Calculated properties

At the r²SCAN+D3(BJ)-ATM level, MgIn2Po4(101) surface (I-42m) (5.7 Å thick film) shows a theoretical lowest direct bandgap of 1.633 eV.
At the HISS level, ordered Rb0.8K0.2F(001) surface (I4/m) (11.1 Å thick film) shows a theoretical lowest direct bandgap of 7.587 eV.
At the GGA-PBEsol level, Cs2CaF4(001) surface (I4/mmm) (7.4 Å thick film) shows a theoretical lowest direct bandgap of 5.448 eV.
According to HSE06 hybrid DFT, Ba2HgSb2(100) surface (Cmc21) (7.3 Å thick film) has a theoretical lowest direct bandgap of 1.089 eV.
According to HISS+SOC, AlSb(001) surface (P42/mnm) (10.9 Å thick film) has a theoretical lowest direct bandgap of 1.840 eV. As measured, bulk AlSb (sphalerite, F-43m) has a smallest direct gap of 2.38 eV.
At the MS-PBEl level, SnGe4Se2Te3(11-20) surface (R3m) (4.1 Å thick film) shows a theoretical lowest direct bandgap of 0.928 eV.
At the r2SCAN meta-GGA level, the (100) surface of Ga4AlP4As (I-4m2) (3.9 Å film) shows a theoretical lowest direct bandgap of 2.308 eV.
At the GAM level, KLiO(110) surface (Cmce) (12.8 Å thick film) shows a theoretical lowest direct bandgap of 1.372 eV.
According to HISS, beta-ZnMoO4 has a theoretical lowest direct bandgap of 4.468 eV. Experimentally, ZnMoO4 (P2/c) has a band gap of 3.22 eV (wolframite).
According to optB86b-vdW, HgSbP(11-20) surface (P3m1) (9.6 Å thick film) (remark: doubtful: the gap is so narrow that the bands may be crossed or inverted) has a theoretical lowest direct bandgap of 0.286 eV.
According to GGA-PBEsol, Gd2S3-type Y2O3 (Pnma) has a theoretical lowest direct bandgap of 2.669 eV. When Y2O3 (Ia-3) is measured, the band gap is 5.6 eV (approximate value).
According to HSE06 hybrid DFT, anti-B-sesquioxide-type Mg3N2(100) surface (15.3 Å thick film) has a theoretical lowest direct bandgap of 1.633 eV. Measurements on bulk Mg3N2 (Ia-3) find a band gap of 2.8 eV.
At the HSE06 hybrid DFT level, RaSnF6(11-20) surface (R-3) (3.8 Å thick film) shows a theoretical lowest direct bandgap of 7.811 eV.
At the HSE06 hybrid DFT level, SnGeO3 (P21/c) shows a theoretical lowest direct bandgap of 2.965 eV and an orientationally averaged effective hole mass (harmonic average) of 1.246 m_e.
At the HSE06 hybrid DFT level, ordered Sr0.8Ca0.2Te(110) surface (I4/mmm) (9.8 Å thick film) shows a theoretical lowest direct bandgap of 2.659 eV.
At the HSE06 hybrid DFT level, Hg2Zn3S2Te3(010) surface (Imm2) (8.5 Å thick film) shows a theoretical lowest direct bandgap of 1.353 eV.